Calculated properties

Compound; Space group; System; Method; Remark; Result; experiment
Be2CdHgTe4 (beryllium cadmium mercury telluride); I-4; -; DFT (PBEsol); without LO-TO splitting; highest zone-center phonon 463 cm-1; -
ordered CdS0.5Se0.5; R3m; +1.5% biaxial strain parallel to (0001); DFT (PBEsol); -; volume 26.9 Å³/atom; -
LaAlCl6 (lanthanum aluminum chloride); Fm-3m; -; r2SCAN meta-GGA; -; theoretical band gap 4.15 eV; -
hexagonal La2O3; P-3m1; +3.6% [1-100]/[0001] shear strain; r2SCAN meta-GGA; -; "energy relative to the unstrained cell 4.316 meV/atom; shear stress 2.346 GPa"; -
1T-TaSe2; -; uniaxial strain ε = +1.6% along [11-20]; rev-vdW-DF2; without LO-TO splitting; highest zone-center phonon 259 cm-1; -
Zr2VC3 (zirconium vanadium carbide); P-3m1; -; r2SCAN meta-GGA; -; "density of states within about 0.2 eV of the Fermi level 0.383 states/eV per atom; Drude plasma energy (mean over directions) 3.813 eV; Drude plasma energy (in the basal plane) 3.696 eV; Drude plasma energy (along c) 4.037 eV; resistivity times mean free path, ρλ (mean over directions) 14.32 10⁻¹⁶ Ω m²; resistivity times mean free path, ρλ (in the basal plane) 15.41 10⁻¹⁶ Ω m²"; -
KMgAsCl6; P312; using the KMgSbCl6 cell parameters; r2SCAN meta-GGA; -; static dielectric constant 16.7; -
HgI2 (mercury iodide); Cmc21; P = 1 GPa; M11-L; -; theoretical smallest direct gap 3.010 eV; HgI2 (P42/nmc) at ambient pressure: band gap 2.13 eV (300 K)
Heusler TiNi2Ga; Fm-3m; -; TPSS; -; theoretical band gap 0.00 eV; -
hcp Ag; -; -; SCAN; -; volume 17.1 Å³/atom; volume 17.81 Å³/atom (diffraction)
MgVI4 (magnesium vanadium iodide); P2/m; -; PBEsol+DMFT; -; "largest lasting moment of a d shell in the paramagnet 3.020 μB; largest instantaneous moment of a d shell 3.110 μB"; -
Li2TlPO4; I-42m; -; r2SCAN meta-GGA; -; "density 5.204 g/cm³; mean distance to the nearest neighbour 1.837 Å; lattice constant a 5.260 Å; lattice constant c 7.225 Å; mean distance from the P site to its 4 nearest neighbours 1.552 Å"; -
MoVB4 (molybdenum vanadium boride); P6/mmm; -; RPA@r2SCAN; -; formation energy -0.49 eV/atom; -
Ga3Al2N4P; Cm; -2% biaxial strain parallel to (010); r2SCAN meta-GGA; -; "lattice constant a 10.64 Å; lattice constant b 3.323 Å; lattice constant c 7.885 Å; density 4.830 g/cm³; mean distance to the nearest neighbour 1.945 Å; shortest distance from P to its first shell of neighbours 2.224 Å"; -
Cs3AgAuCl2Br3; I4mm; -; HSE06 hybrid DFT; -; hole mass (harmonic mean over directions) 1.882 m_e; -
Nb4CuAgAl6 intermetallic; C2/m; -; r2SCAN meta-GGA; -; lowest optical phonon at the zone centre (negative if imaginary) 93.13 cm⁻¹; -
ordered YIn0.5Al0.5; Amm2; -; DFT-LDA; doubtful: it includes the strain energy of another functional's geometry; formation energy -0.47 eV/atom; -
Sr4HfPbO8 (strontium hafnium lead oxide); P2/m; -; CAM-B3LYP; -; "shear modulus (Hill average) 58.00 GPa; Young's modulus (Hill average) 149.1 GPa; highest zone-centre vibration of the computed cell 644.5 cm⁻¹; Poisson's ratio (Hill average) 0.285; longitudinal speed of sound in a polycrystal 5.365 km/s; transverse speed of sound in a polycrystal 2.940 km/s"; -
Ca2In4SO7; R3m; -; r2SCAN meta-GGA; -; volume 15.1 Å³/atom; -
Ca3YPt4Cd2 intermetallic; C2; -; DFT (PBEsol); -; formation energy -0.83 eV/atom; -
SiSeS; P2/m; -; HSE06+D3; -; "highest zone-centre vibration of the computed cell 544.2 cm⁻¹; energy of mixing from SiS2 and SiSe2 in the P-3m1 structure 16.12 meV/atom"; -
WCo3Al2; P4/mmm; +0.75% biaxial strain in the (001) plane; DFT (PBEsol); without LO-TO splitting; highest zone-center phonon 391 cm-1; -
GaVO4; I-4; -; HSE06 hybrid DFT; -; theoretical band gap 5.07 eV; -
chalcopyrite ZnSnAs2; -; -; PBE0; -; theoretical band gap 1.24 eV; band gap 0.7 eV
InAl4SbAs4; Imm2; +1.5% biaxial strain parallel to (001), zero out-of-plane strain; DFT (PBEsol); without LO-TO splitting; highest zone-center phonon 351 cm-1; -
HP3-SiS2; -; -; DFT (PBEsol); -; "mean electronic relative permittivity 5.509; long-wavelength refractive index (mean over directions) 2.347; birefringence (extraordinary less ordinary index) 0.026"; -
Fr2RbK3H6 (francium rubidium potassium hydride); Cm; -; DFT (PBEsol); -; theoretical band gap 2.12 eV; -
V6Mo intermetallic; R-3; -; MACE-MPA-0 (machine-learned potential); -; "shear modulus (Hill average) 37.58 GPa; Young's modulus (Hill average) 105.8 GPa; elastic constant C11 239.1 GPa; elastic constant C12 167.0 GPa; elastic constant C13 172.2 GPa; elastic constant C33 235.9 GPa"; -
CoPdAgIn intermetallic; Pmmm; -; vdW-DF-C09; doubtful: it relaxed to a cell whose proportions differ from the given one's by over 8%; "density of states within about 0.2 eV of the Fermi level 0.933 states/eV per atom; mean Fermi velocity 2.009 10⁵ m/s; spin polarisation near the Fermi level -72.93 %; largest spin moment on one atom 1.131 μB"; -
SrCaSn3O8; Cm; -; rigid-ion Morse (force field); -; "shear modulus (Hill average) 43.45 GPa; Young's modulus (Hill average) 114.5 GPa; highest zone-centre vibration of the computed cell 751.4 cm⁻¹; energy of mixing from Ca2Sn3O8 and Sr2Sn3O8 in the C2/m structure 7.805 meV/atom; Poisson's ratio (Hill average) 0.317; longitudinal speed of sound in a polycrystal 5.493 km/s"; -
MgPb2Se3; P-3m1; +2.4% biaxial strain in the (0001) plane; DFT (PBEsol); without LO-TO splitting; highest zone-center phonon 215 cm-1; -
BeAg2TiSe4 (beryllium silver titanium selenide); I-4; P = 1 GPa; CAM-B3LYP; -; volume 23.4 Å³/atom; -